1. Mn3AuZn2 (Cmmm, No. 65), -0.8% uniaxial strain along [001]: DFT-PBEsol density of states within about 0.2 eV of the Fermi level 0.849 states/eV per atom, spin polarisation near the Fermi level -58.78 %, largest spin moment on one atom 3.188 μB, energy relative to the unstrained cell 0.174 meV/atom, uniaxial stress, positive in tension -0.553 GPa
2. MgIr2O4 (Fd-3m, No. 227): DFT-PBEsol lattice constant a 8.659 Å, density 9.673 g/cm³, mean distance to the nearest neighbour 2.051 Å, shortest distance from O to its first shell of neighbours 2.042 Å, longest distance from O to its first shell of neighbours 2.072 Å
3. Ni2CuSn (Amm2): DFT-PBE volume 13.4 Å³/atom [observed: Ni2CuSn (Fm-3m): volume 13.05 Å³/atom (diffraction)]
4. BaPbSn2O6 (P4/mmm, No. 123), +1% uniaxial strain along [100]: DFT-PBEsol calculated band gap 1.00 eV
5. MgZnO2 (C2/m): PW91 (remark: doubtful: it includes the strain energy of another functional's geometry) formation energy -2.05 eV/atom
6. 4H-silver: DFT-PBEsol density of states within about 0.2 eV of the Fermi level 0.272 states/eV per atom, mean Fermi velocity 13.61 10⁵ m/s
7. Bi4O3Te3, sheet: PET-OMat-S+D3(BJ) (machine-learned potential) (remark: without LO-TO splitting) highest zone-center phonon 383 cm-1
8. Co2PI (P-6m2, No. 187): DFT-PBE density 7.161 g/cm³, mean distance to the nearest neighbour 2.419 Å, lattice constant a 3.389 Å, lattice constant c 6.428 Å, mean distance from the Co site to its 4 nearest neighbours 2.304 Å
9. 2H-copper aluminum oxide (P6_3/mmc, No. 194): rev-vdW-DF2 volume 10.2 Å³/atom [observed: volume 9.99 Å³/atom (diffraction)]
10. La2Al3In (Pmm2, No. 25): PET-OMat-S (machine-learned potential) formation energy -0.47 eV/atom
11. A15 Nb3Sb, -3.6% biaxial strain in the (001) plane: CHGNet 0.3.0 (machine-learned potential) lowest optical phonon at the zone centre (negative if imaginary) 75.44 cm⁻¹
12. LaZn3Si2 (P6/mmm): DFT-PBEsol lowest optical phonon at the zone centre (negative if imaginary) 72.91 cm⁻¹